C12H24Br2FeN24O6 (P-1): calculated and measured properties

Volume
- calculated, r2SCAN+rVV10: 9.84 Å³/atom
- expt.: 10.51 Å³/atom (173 K, diffraction)